Computed values

## Cu3TeS3Cl [R3m], -1.6% isotropic strain within the (10-10) plane
PW91 results
remark: doubtful
hole mass (harmonic mean over directions): 0.771 m_e

## TiWCo6 [P4/mmm]
EAM (force field) results
bulk modulus: 170 GPa

## YInTe2Cl2, 2D sheet, under an in-plane biaxial strain of +2.4%
GLLB-SC results
hole mass (harmonic mean over directions): 0.808 m_e

## ordered ZnS0.5Se0.5 [P3m1]
PET-OMat-S (machine-learned potential) results
lowest optical phonon at the zone centre (negative if imaginary): 61.53 cm⁻¹

## fluorite-type magnesium difluoride [Fm-3m]
DFT-PBEsol results
volume: 10.0 Å³ per atom
observed: MgF2 (P42/mnm): volume 10.88 Å³/atom (diffraction)

## TaMoC2 [P4/mmm]
PET-MAD-S 1.6 (machine-learned potential) results
shear modulus (Hill average): 120.6 GPa
Young's modulus (Hill average): 316.9 GPa
elastic constant C11: 426.5 GPa
elastic constant C12: 308.6 GPa
elastic constant C13: 112.4 GPa
elastic constant C33: 626.8 GPa

## zincblende aluminum monophosphide [F-43m], -0.8% isotropic strain within the (001) plane
DFT (r2SCAN) results
mean electron mass: 0.32 electron masses

## InPS4 [I-4], -3% uniaxial strain along [001]
DFT-PBEsol results
volume: 23.7 Å³ per atom
observed: unstrained InPS4 (I-4): volume 23.87 Å³/atom (diffraction)

## ordered MgS0.4Se0.4Te0.2 [I4mm]
PET-MAD-S 1.6 (machine-learned potential) results
bulk modulus: 56 GPa

## LaNi2Ge2 [I4/mmm]
PET-OMat-S (machine-learned potential) results
lowest optical phonon at the zone centre (negative if imaginary): 53.13 cm⁻¹

## beta-trisilicon tetranitride [P6_3/m]
DFT-PBEsol results
density: 3.151 g/cm³
mean distance to the nearest neighbour: 1.741 Å
lattice constant a: 7.648 Å
lattice constant c: 2.919 Å
shortest distance from Si to another atom: 1.738 Å
observed: density 3.1 g/cm³ (β, ceramic, hot-pressed), a = 7.608, c = 2.91 Å (β)

## beta-zirconium chloronitride, under 1.5 GPa
PBE+D3(BJ) results
remark: without LO-TO splitting
top optical phonon: 607 cm⁻¹
observed: ZrNCl (R-3m) at ambient pressure: highest zone-centre phonon 601 cm⁻¹ (Raman scattering)

## ordered PbZr0.5Ti0.5O3 [P4mm]
DFT-PBE results
energy relative to the I4mm structure: -11.50 meV/atom

## TiNbO4 [Cmmm]
DFT-PBEsol results
density of states within about 0.2 eV of the Fermi level: 0.573 states/eV per atom

## In2SeS [P-6m2]
DFT (LDA) results
remark: doubtful: it includes the strain energy of another functional's geometry
energy of formation: -0.52 eV per atom

## ordered W0.5Mo0.5O2 [P-42_1m]
DFT-PBE results
density: 8.408 g/cm³
mean distance to the nearest neighbour: 1.993 Å
lattice constant a: 4.951 Å
lattice constant c: 5.541 Å
mean distance from the Mo site to its 6 nearest neighbours: 2.065 Å

## Sr2TiNbSe6 [P-3m1]
PW91 results
density of states at the Fermi level: 0.156 states/eV per atom

## Sr2NbPbO6 [P4/mmm]
MACE-MPA-0 (machine-learned potential) results
shear modulus (Hill average): 51.52 GPa
Young's modulus (Hill average): 134.4 GPa
elastic constant C11: 176.9 GPa
elastic constant C12: 100.2 GPa
elastic constant C13: 58.41 GPa
elastic constant C33: 242.8 GPa

## ordered GaTe0.25Se0.25S0.5 [P3m1]
PBE0 results
calculated smallest direct gap: 1.762 eV

## barium lead oxide [Imma]
AM05 results
volume: 16.3 Å³ per atom
observed: volume 15.44 Å³/atom (diffraction)

## Sn6CO [P312]
DFT-PBE results
volume: 23.2 Å³ per atom

## ordered Mg0.5Cd0.5WO3 [Pmn2_1], biaxially strained by -3.6% in the (010) plane, cell otherwise fixed
DFT-PBEsol results
mean distance to the nearest neighbour: 1.978 Å
shortest distance from Mg to its first shell of neighbours: 1.896 Å
longest distance from Mg to its first shell of neighbours: 2.334 Å

## Al4AsSb2P [Pm]
DFT (r2SCAN) results
calculated band gap: 0.84 eV

## 3C-metallic silver
DFT-PBE results
volume: 17.8 Å³ per atom
observed: volume 16.87 Å³/atom (diffraction)

## Hf4AlN3 [P6_3/mmc], -1% isotropic strain within the (0001) plane
PET-OMAD-S (machine-learned potential) results
volume: 13.3 Å³ per atom

## Ni6In2BiSb [Pmm2]
DFT (r2SCAN) results
longest distance from Sb to its first shell of neighbours: 2.726 Å

## Sr2HfSnO6 [P4/m], -1% isotropic strain within the (001) plane
DFT-PBEsol results
lattice constant a: 5.638 Å
lattice constant c: 4.164 Å
density: 7.131 g/cm³
mean distance to the nearest neighbour: 2.157 Å
shortest distance from Sr to its first shell of neighbours: 2.599 Å
longest distance from Sr to its first shell of neighbours: 2.819 Å

## alpha-cobalt metal [P6_3/mmc], [0001] axis strained uniaxially by +2%
DFT (r2SCAN) results
density of states within about 0.2 eV of the Fermi level: 0.777 states/eV per atom
mean Fermi velocity: 4.042 10⁵ m/s
spin polarisation near the Fermi level: -70.40 %
largest spin moment on one atom: 1.931 μB
observed: unstrained Co (P63/mmc): ordered moment 1.71 μB (powder, for Co)

## Al3BN4 [P3m1], at 6 GPa
DFT-PBE results
calculated smallest direct gap: 4.441 eV

## hexagonal tungstia [P6/mmm], [11-20] axis strained uniaxially by +1%
HSE06@PBE results
calculated band gap: 2.16 eV
observed: WO3 (hexagonal, P6/mmm): band gap 2.74 eV (nanostructure, UV-vis diffuse reflectance)

## Al6P5As [P3m1], -1% isotropic strain within the (0001) plane
DFT-PBEsol results
strain normal to the (0001) plane: 0.567 %

## PtCu [P4/mmm], under 3 GPa
PET-OMat-S (machine-learned potential) results
volume: 13.6 Å³ per atom